{"formula": "Ba1 C1 O3", "sg": "No. 160", "case": "+1% (0001) biaxial strain", "xc": "r2SCAN+rVV10", "remark": "doubtful: it relaxed to a cell whose proportions differ from the given one's by over 8%", "volume [Å3/atom]": 14.3, "lab value": "unstrained Ba1 C1 O3 (Pnma): volume 15.23 Å³/atom (diffraction)"}
{"formula": "Ba1 Ge1 O3", "sg": "No. 148", "case": "-0.5% (11-20) biaxial strain", "xc": "DFT-r2SCAN", "wavenumber of the lowest-lying optical phonon at the Brillouin zone centre (negative if imaginary) [cm-1]": 99.48, "average ε_∞": 3.856, "long-wavelength refractive index n_∞ averaged over polarisation directions": 1.964, "lab value": "unstrained Ba1 Ge1 O3 (hexagonal): refractive index 1.678 (at 589 nm, least principal value)"}
{"formula": "Hf1 Si1 Ti1", "sg": "No. 129", "xc": "PET-OMat-S (machine-learned potential)", "bulk elastic modulus [GPa]": 133}
{"formula": "HoCo3B2", "sg": "P6/mmm", "case": "+1.5% uniaxial strain along [11-20]", "xc": "OFR2", "maximum spin magnetic moment on a single atom [Bohr magnetons]": 3.771, "lab value": "unstrained HoCo3B2 (phase not stated): ordered moment 5.08 μB (for Ho, 4.5 K, neutron diffraction)"}
{"formula": "Ge1 Ir1 La1", "sg": "No. 129", "xc": "DFT-r2SCAN", "ΔH_f [eV per atom]": -0.87}
{"formula": "Sc2SeTe", "sg": "R-3m", "xc": "DFT-r2SCAN", "mass per unit volume [g/cm^3]": 5.386, "average nearest-neighbor distance [angstrom]": 2.769, "a-axis lattice constant [angstrom]": 4.000, "c-axis lattice parameter [angstrom]": 19.79, "⟨d_NN⟩ (Te site, 6-fold coordination) [angstrom]": 3.000}
{"formula": "Ge2 Si3", "sg": "No. 74", "xc": "DFT-r2SCAN", "remark": "without LO-TO splitting", "highest optical phonon frequency at Γ [cm-1]": 489}
{"formula": "F5 Ga1 Na2", "sg": "No. 123", "xc": "DFT-HSE06", "wavenumber of the lowest-lying optical phonon at the Brillouin zone centre (negative if imaginary) [cm-1]": -118.4}